Simulation summary

With DFT (LDA), we obtain for the (010) facet of orthorhombic ZrPtSi (Pnma) (t_film = 7.8 Å) a surface energy of 2.64 J/m2.
Calculations on the (100) facet of orthorhombic Zn₂CdO₃ (Cmc2₁) (t_film = 15.4 Å) with r²SCAN+D4 yield an electron affinity of 5.50 eV.
With DFT (PBE), we obtain for the (11-20) facet of trigonal ScYAlN₃ (P3m1) (t_film = 6.3 Å) an electron affinity of 1.92 eV.
With BLYP, we obtain for the (110) surface of rock-salt KCl (Fm-3m) (13.3 Å film) a computed smallest direct gap of 4.345 eV. As measured, bulk KCl (rock salt, Fm-3m) has a band gap of 8.7 eV (mostly low-temperature values).
Calculations on orthorhombic GaAl₅As₃P₃ (Pmm2) with DFT (PBE) yield a Vickers hardness (empirical estimate) of 6.612 GPa, a longitudinal speed of sound in a polycrystal of 6.368 km/s, a transverse speed of sound in a polycrystal of 3.665 km/s and an elastic Debye temperature of 431.3 K.
With revPBE, we obtain for orthorhombic Pt₂GeSi (Pmn2₁) a density of states within about 0.2 eV of the Fermi level of 0.228 states/eV per atom.
Calculations on trigonal In₂Ga₆Te₂SbSe₅ (P3m1) (mid pair) with PBE+D3(BJ) yield a lattice constant a of 7.937 Å, a lattice constant c of 15.94 Å and a shortest distance between the two Sb atoms of 5.606 Å.
Calculations on Vac_Sc⁰ in cubic CdSc₂O₄ (Fd-3m) (supercell of 28 atoms) with DFT (PBEsol) yield a computed widest gap near the Fermi level of 2.610 eV and a computed gap between filled and empty levels of 0.000 eV.
With HSE06@PBE, we obtain for a 2D sheet of rhombohedral indium monotelluride (R3m) (2-layer stack) a computed band gap of 1.47 eV. Measurements on InTe (P63/mmc) find a band gap of 2.1 eV (film, 1 layer, scanning tunnelling spectroscopy).
Calculations on a neutral Pt vacancy (next to 2 Li, 8 Pt and 2 Zn) in LiPt6Zn (P4/mmm) (32-atom cell, from the pure elements) with DFT (r2SCAN) (remark: doubtful: it includes the strain energy of another functional's geometry) yield a defect formation energy of 1.48 eV.
With DFT (PBEsol), we obtain for N substituting for O (4-fold site) in SnSiO4 (P-421m) (6.25% N) a lattice constant a of 4.482 Å, a lattice constant c of 5.968 Å, a mean distance from the doped site to its 4 nearest neighbours of 2.065 Å and a change in volume per atom of 0.864 %.
With DFT (PBEsol), we obtain for the (10-10) surface of TaVC2 (R-3m) (4.4 Å film) a density of states within about 0.2 eV of the Fermi level of 0.728 states/eV per atom.
Calculations on the (001) surface of rock-salt CaTe (Fm-3m) (12.6 Å film) with PBEsol+D3(BJ) yield a computed smallest direct gap of 1.579 eV.
With PW91, we obtain for the (001) facet of CaC2-type barium peroxide (t_film = 3.5 Å) an ionization energy of 3.97 eV.
Calculations on hexagonal YZrCo₆B₄ (P6/mmm) with WC yield a density of states within about 0.4 eV of the Fermi level of 0.554 states/eV per atom.
Calculations on P_C (next to 6 Mo) in trigonal NbMo₃C₂N₂ (P3m1) (1 out of 8) with DFT (r2SCAN) yield a lattice constant a of 2.930 Å, a lattice constant c of 11.54 Å, a mean distance from the doped site to its 6 nearest neighbours of 2.337 Å and a change in volume per atom of 2.797 %.
Calculations on the (010) facet of monoclinic BaGa₂As₂ (P2₁/c) (t_film = 20.2 Å) with HSE06@PBE yield an ionization energy of 4.51 eV.
Calculations on SiGe5N8 (I-4) with hybrid DFT (HSE06) yield a computed widest gap near the Fermi level of 3.663 eV and a computed gap between filled and empty levels of 3.663 eV.
With DFT (PBEsol), we obtain for B_C in trigonal Cs₂PdC₂ (P-3m1) (1 out of 12) a computed gap between filled and empty levels of 0.000 eV.
Calculations on a 2D sheet of Zr₃Se₂S₄ with DFT (PBEsol) yield an energy of formation of -1.49 eV/atom.
Calculations on a 2D sheet of monoclinic SnPtSe₄ (P2/c) (2-layer stack) with rev-vdW-DF2 yield an electron affinity of 4.99 eV.
With DFT (LDA), we obtain for the (001) facet of cubic indium (I-43d) (t_film = 3.9 Å) a density of states within about 0.2 eV of the Fermi level of 1.058 states/eV per atom.
Calculations on the (100) facet of monoclinic WMoSi₄ (C2/m) (t_film = 11.7 Å) with PET-MAD-S 1.6 (machine-learned potential) yield a surface energy of 2.14 J/m2.
With PET-OMAD-S+D3(BJ) (machine-learned potential), we obtain for cubic potassium hexachlorotellurate (Fm-3m) a volume of 26.6 Å³/atom. When it is measured, the volume is 28.96 Å³/atom (diffraction).